Simulation summary

PET-OMat-S (machine-learned potential) gives Y2RuFeSi2 (P-4m2) a shear modulus (Hill average) of 51.88 GPa, a Young's modulus (Hill average) of 131.1 GPa, an elastic constant C11 of 186.1 GPa, an elastic constant C12 of 56.36 GPa, an elastic constant C13 of 61.27 GPa and an elastic constant C33 of 117.6 GPa.
DFT (PBE) predicts that CrMn3Zn4 (P4/mmm, tetragonal) (remark: not the ground state; doubtful: it includes the strain energy of another functional's geometry) has an energy of formation of 0.1 eV/atom.
DFT (PBE) gives Ge7C (Amm2, orthorhombic) an energy of formation of 0.3 eV/atom.
MACE-MPA-0 (machine-learned potential) gives CuIn2O4 (Fd-3m) a volume of 13 Å³/atom. When CuIn2O4 (I4/mmm) is measured, the volume is 13.51 Å³/atom (diffraction).
DFT (PBEsol) predicts that RbH8InN4 (P4/n, tetragonal) has a volume of 11 Å³/atom.
r2SCAN meta-GGA gives MgInAlO4 (Imma, orthorhombic) (biaxially strained by -1.5% in the (001) plane) a calculated band gap of 3.5 eV.
DFT (PBE) gives rutile-type tungsten dioxide a density of 10.56 g/cm³, a mean distance to the nearest neighbour of 1.986 Å, a lattice constant a of 5.008 Å, a lattice constant c of 2.706 Å and a mean distance from the W site to its 6 nearest neighbours of 2.036 Å. In the lab, WO2 (MoO2 type, monoclinic, P21/c) shows a density of 10.82 g/cm³ (X-ray).
rev-vdW-DF2 gives TaMoSe2Te2 (P-6m2, hexagonal) (uniaxial [1-100] strain of +2.4%) a density of states within about 0.2 eV of the Fermi level of 0.567 states/eV per atom, an energy relative to the unstrained cell of 4.996 meV/atom and a uniaxial stress, positive in tension of 2.850 GPa.
SevenNet-0 (machine-learned potential) gives Sr2HfRuO6 (P4/mcc, tetragonal) an energy of formation of -2.6 eV/atom.
DFT (PBEsol) gives 3R-copper aluminum oxide a mean electron mass of 0.69 m_e.
HSE06@PBE predicts that ordered Mg0.5Zn0.5O (Pmn2_1, orthorhombic) (biaxially strained by -0.5% in the (001) plane) has a calculated band gap of 3.5 eV. When Mg0.5Zn0.5O (alloy) is measured, the band gap is 4.5 eV (film, metastable solid solution).
vdW-DF-cx predicts that Rh2Sb (Fm-3m) has an elastic constant C44 of 41.83 GPa, a Poisson's ratio (Hill average) of 0.372, a longitudinal speed of sound in a polycrystal of 4.756 km/s, a transverse speed of sound in a polycrystal of 2.146 km/s and an elastic Debye temperature of 273.4 K.